Computed values

[PBE+D3(BJ)] sylvanite (AuAgTe4), ε_biax = -4.5% in the (100) plane: mean in-plane stress, positive in tension = -2.377 GPa
[DFT (PBE)] Nb3V3As2 (R32, #155), +1.6% strain along [11-20], no Poisson relaxation (remark: doubtful): density of states within about 0.2 eV of the Fermi level = 0.577 states/eV per atom
[DFT (PBE)] CuAg2AuSn2 (P-3m1, #164): volume = 20 Å³ per atom
[MACE-MPA-0 (machine-learned potential)] Sn2PbSi5 (Cmm2, #35): lowest optical phonon at the zone centre (negative if imaginary) = 45.04 cm⁻¹
[HSE06@PBE] willemite-II Si3N4, +2.4% strain applied along the [001] axis: computed smallest direct gap = 5.707 eV [measured: unstrained Si3N4 (γ, spinel, Fd-3m): band gap 5.05 eV]
[MACE-MPA-0 (machine-learned potential)] ZnGeN2 (R3m, #160): energy of formation = -0.1 eV per atom
[SevenNet-0 (machine-learned potential)] Cd4S2SeTe (Pmmm, #47) (remark: without LO-TO splitting): top optical phonon = 219 cm⁻¹
[DFT (PBE)] L10 NiFe (P4/mmm): net moment = 1.6 μB per atom [measured: Fe0.5Ni0.5 (alloy, Fm-3m): saturation moment per atom 1.69 μB (experimental value quoted from Swartzendruber et al.)]